Simulation summary

When Si2GeSn (space group Cm) (-0.5% biaxial strain in the (001) plane) is calculated with PBEsol, the volume is 23.7 Å³ per atom. We ran PET-OMat-S (machine-learned potential) on CaMn2SbBi (space group P3m1) (+0.8% axial strain in the [11-20] direction) and found that its volume is 27.4 Å³ per atom. We ran SevenNet-0 (machine-learned potential) on HgCd3S4 (space group Cm) and found that its volume is 26.5 Å³ per atom. We ran PBE on SnPdAuIn (space group F-43m) and found that its volume is 20.9 Å³ per atom. We ran PET-OMat-S (machine-learned potential) on CrV2Cs3F12 (space group Amm2) and found that its volume is 18.8 Å³ per atom. We ran WC on NiAu2Fe (space group P4/mmm) and found that its volume is 14.3 Å³ per atom. When BiTiO3 (space group Pm-3m) (at 2 GPa) is calculated with r2SCAN, the volume is 12.1 Å³ per atom. We ran r2SCAN+D3(BJ) on ordered InP0.5As0.5 (space group P-4m2) and found that its volume is 26.6 Å³ per atom. We ran r2SCAN on Cd3SeTe2 (space group I-4m2) and found that its volume is 32.8 Å³ per atom. We ran WC on NiPdSi2 (space group P21/m) (ε_biax = +0.75% in the (001) plane) and found that its volume is 13.5 Å³ per atom. When SnZnCs6S6 (space group Cm) (ε_biax = +2.4% in the (100) plane) is calculated with PET-MAD-S 1.6 (machine-learned potential), the volume is 37.7 Å³ per atom. When LaYCl6 (space group P-6) (ε_biax = +1% in the (0001) plane) is calculated with PBEsol, the volume is 24.5 Å³ per atom. We ran CHGNet 0.3.0 (machine-learned potential) on HfSiC2 (space group P63mc) (-3% axial strain in the [11-20] direction) and found that its volume is 12.6 Å³ per atom. We ran PBEsol on Ga5InN6 (space group Cm) (ε_biax = -0.5% in the (001) plane) and found that its volume is 11.9 Å³ per atom. We ran LDA on In2NCl (space group Pmn21) and found that its volume is 20.7 Å³ per atom. When TiW2Ta (space group Pmmm) is calculated with PBEsol, the volume is 16.1 Å³ per atom. When GaIn4P3Sb2 (space group R3m) (ε_biax = -3% in the (11-20) plane) is calculated with LAK, the volume is 28.5 Å³ per atom. We ran LDA on 1T-ZrTe2 and found that its volume is 27.4 Å³ per atom. When delafossite PdCoO2 (space group R-3m) is calculated with PBEsol, the volume is 10.1 Å³ per atom. When ZrCu2P2 (space group P-3m1) (ε_biax = -0.8% in the (0001) plane) is calculated with PBEsol, the volume is 14.9 Å³ per atom. When ScTlS2 (space group P63/mmc) (ε_biax = +1% in the (0001) plane) is calculated with RPBE, the volume is 24.9 Å³ per atom. We ran PBEsol on NiCo2FeB2 (space group Fmm2) (ε_biax = -3% in the (100) plane) and found that its volume is 8.3 Å³ per atom. When Zn2AgPt2Gd (space group Imm2) (ε_biax = -2.4% in the (001) plane) is calculated with PET-OMat-S (machine-learned potential), the volume is 17.2 Å³ per atom. When Sn5Cd3S8 (space group Fmm2) is calculated with rev-vdW-DF2, the volume is 24.8 Å³ per atom. When Pt2TiSe6 (space group P-3m1) (ε_biax = +1.2% in the (0001) plane) is calculated with GFN1-xTB (tight binding), the volume is 18.9 Å³ per atom. When K2NiF4-type ZrBa2S4 (ε_biax = +1% in the (001) plane) is calculated with LDA, the volume is 26.9 Å³ per atom. When fluorite-type CoSi2 (ε_biax = -1.5% in the (001) plane) is calculated with SevenNet-0 (machine-learned potential), the volume is 12.8 Å³ per atom. Experimentally, unstrained CoSi2 (Fm-3m) has a volume of 12.87 Å³/atom (diffraction). We ran PBE on NbTaTe5 (space group Pm) and found that its volume is 36.2 Å³ per atom. We ran PBE+D3 on AlGaAsSb (space group P3m1) (ε_biax = -1.5% in the (0001) plane) and found that its volume is 25.8 Å³ per atom. When Nb2LiNaO6 (space group R3) (ε_biax = -1.2% in the (0001) plane) is calculated with PBEsol, the volume is 11.2 Å³ per atom. When Cd3SnSe2Te2 (space group Pm) is calculated with rVV10, the volume is 27.8 Å³ per atom. When SnPbZrBa3O9 (space group Amm2) is calculated with PBE, the volume is 15.3 Å³ per atom.